{"formula": "h-MgO", "case": "biaxial ε∥ = -1.5%, (11-20) plane", "xc": "HSE06", "computed smallest valence-to-conduction band gap at the same k-point [eV]": 5.149, "E_strained − E_unstrained [meV per atom]": 3.274, "average in-plane stress (σxx + σyy)/2 (tensile > 0) [GPa]": -3.023, "observed": "unstrained MgO (Fm-3m): band gap 7.8 eV (direct)"}
{"formula": "AgCu5", "sg": "No. 155", "xc": "PBEsol", "ρ × λ parallel to the c axis [10⁻¹⁶ Ω m²]": 8.888}
{"formula": "IrRuPt2O8", "sg": "No. 71", "xc": "HSE06", "largest on-site spin moment [Bohr magnetons]": 1.190}
{"formula": "TeAsBr", "sg": "No. 156", "case": "with the lattice vectors of TeAsCl", "xc": "DD-r2SCANH", "computed smallest valence-to-conduction band gap at the same k-point [eV]": 1.323}
{"formula": "InSbS4", "sg": "P2/m", "xc": "MACE-MPA-0+D3(BJ) (machine-learned potential)", "remark": "doubtful: it relaxed to a cell whose proportions differ from the given one's by over 8%", "polycrystalline shear modulus in the Voigt-Reuss-Hill approximation [GPa]": 21.43, "Hill-averaged Young's modulus [GPa]": 55.21, "Poisson's ratio (Hill)": 0.288}
{"formula": "3R-CuInO2", "case": "+2.4% shear deformation between [0001] and [1-100]", "xc": "PBEsol", "remark": "without LO-TO splitting", "top zone-centre optical mode [cm⁻¹]": 655, "observed": "unstrained CuInO2 (3-layer polytype, R-3m): highest zone-centre phonon 678 cm⁻¹ (powder, Raman)"}
{"formula": "ZrNiCuAl", "sg": "No. 164", "xc": "LDA", "DOS within ~0.2 eV of EF [states/eV per atom]": 0.539}
{"formula": "Ba2CaGeTe4", "sg": "No. 10", "xc": "LDA", "computed smallest valence-to-conduction band gap at the same k-point [eV]": 1.250}